Computed values

We ran LDA on NbPt3SSe7 (P3m1) and found that its volume per atom is 20 Å³/atom.

When Te (Pm-3m) (at 4.5 GPa) is calculated with r²SCAN, the volume per atom is 30 Å³/atom. As measured, Te (P3121) at ambient pressure has a volume of 33.99 Å³/atom (diffraction).

We ran SevenNet-0 (machine-learned potential) on CdNi2O4 (Fd-3m) (-0.75% biaxial strain in the (110) plane) and found that its volume per atom is 12 Å³/atom.

We ran CHGNet 0.3.0 (machine-learned potential) on Ga3AsP2O12 (C2) (+0.8% biaxial strain in the (001) plane) and found that its volume per atom is 14 Å³/atom.